With PET-OMat-S (machine-learned potential), we obtain for CoAuSn2 (space group P-3m1, trigonal) a bulk modulus of 94 GPa.
With EAM (force field), we obtain for Fe2Co4PdPt5 (space group Cm, monoclinic) a Debye temperature (elastic) of 288.2 K.
With hybrid DFT (HSE06), we obtain for the point defect W_Ta in TaNi6Ga (space group P4/mmm, tetragonal) (1 in every 4 substituted) a substitutional energy of 1.79 eV.
With r2SCAN+D4, we obtain for ordered ZnSe0.5Te0.5(010) surface (space group Cm, monoclinic) (d_slab = 10.4 Å) (remark: doubtful: it includes the strain energy of another functional's geometry) a γ_surf of 0.43 J m⁻².
Calculations on CsMnBr3 (space group P6_3/mmc, hexagonal) with SevenNet-l3i5 (machine-learned potential) (remark: not the ground state) yield an average volume per atom of 35.0 Å3/atom. Experiment gives it a volume of 32.76 Å³/atom (diffraction).
With PET-MAD-S 1.6 (machine-learned potential), we obtain for the point defect Al_Ga⁰ (site 2 of 3) in YGa6AlN8 (space group P-42m, tetragonal) (32-atom cell, chemical potentials of the pure elements) a formation energy E_f of -1.83 eV.
With DFT (PBEsol), we obtain for Ca3Ni2Sn4 (space group C2/m, monoclinic) an average volume per atom of 23.1 Å3/atom.
Calculations on the point defect V_Zn⁰ (site 1 of 2) in MgZn6O7 (space group R3, rhombohedral) (supercell of 28 atoms) with hybrid DFT (HSE06) (remark: doubtful: the run may have ended in a false, metastable or unconverged electronic or spin state) yield a calculated largest gap near EF of 2.280 eV, a calculated energy gap between occupied and unoccupied states of 0.000 eV and a largest local magnetic moment (spin contribution) of 0.515 Bohr magnetons.
Calculations on the point defect N_C (site 1 of 6) in TiHf4NbC6 (space group P3m1, trigonal) (1 in every 24 substituted) with MACE-MPA-0 (machine-learned potential) yield a substitutional energy of -2.00 eV.
With DFT (r2SCAN), we obtain for SrPdMnGe2 (space group I-4m2, tetragonal) a density of states within about 0.2 eV of the Fermi energy of 0.384 states/eV per atom, a spin polarization near the Fermi level of 29.56 % and a largest local magnetic moment (spin contribution) of 3.689 Bohr magnetons.
Calculations on the point defect C_O in ZrTi2PdO (space group I4/mcm, tetragonal) (1 in every 6 substituted) with DFT (r2SCAN) yield a substitutional energy of 3.44 eV.
With hybrid DFT (HSE06), we obtain for Zr5Ti4Ir4(101) surface (space group I4/m, tetragonal) (d_slab = 4.0 Å) (remark: doubtful: it includes the strain energy of another functional's geometry) a γ_surf of 2.04 J m⁻².
With HSE06+D3, we obtain for InGaTe2 (space group P3m1) a calculated minimum direct energy gap of 1.019 eV.
Calculations on YbHg (space group Pm-3m) with DFT (r2SCAN) yield an average volume per atom of 25.4 Å3/atom. Experiment gives it a volume of 26.05 Å³/atom (diffraction).
With DFT (PBEsol), we obtain for the point defect Cu_Sc⁰ in ScCu2InO4 (space group R-3m, rhombohedral) (supercell of 32 atoms) a mean radial displacement of the defect's first coordination shell (positive outward) of -0.011 angstrom and a largest atomic shift in the host crystal of 0.053 angstrom.
With GW (G0W0@PBEsol), we obtain for HgZn5Se6 (space group R3, rhombohedral) a calculated largest gap near EF of 1.699 eV and a calculated energy gap between occupied and unoccupied states of 1.699 eV.
With hybrid DFT (HSE06), we obtain for Ti2Pd2GaBi(110) surface (space group I-42d, tetragonal) (d_slab = 8.6 Å) a calculated Eg of 0.35 eV.
Calculations on the point defect In_Ga (4-fold site) in Ba2CuGa3Ge4 (space group C222, orthorhombic) (1 in every 9 substituted) with DFT (r2SCAN) yield a substitutional energy of 0.19 eV.
With DFT (r2SCAN), we obtain for a neutral C vacancy in Ge5Si2C (space group Cm) (32-atom cell, from the pure elements) a formation energy E_f of -0.54 eV.
With DFT (PBEsol), we obtain for Ga4N2PAs(010) surface (space group Cm, monoclinic) (d_slab = 5.3 Å) an ionization energy of 5.25 eV.
With DFT (PBEsol), we obtain for AgSnSb(110) surface (space group F-43m, cubic) (d_slab = 7.1 Å) an electron work function of 4.42 eV.
Calculations on Ta3WSe8 (space group Cm, monoclinic) with r2SCAN+D3(BJ) yield a density of states within about 0.4 eV of the Fermi energy of 0.419 states/eV per atom.
Calculations on TaMoN(010) surface (space group Cm, monoclinic) (d_slab = 7.3 Å) with MVS yield an electron work function of 3.74 eV.
Calculations on Ti5Co7(10-10) surface (space group P-3m1, trigonal) (d_slab = 12.4 Å) with DFT (PBEsol) yield a γ_surf of 2.78 J m⁻².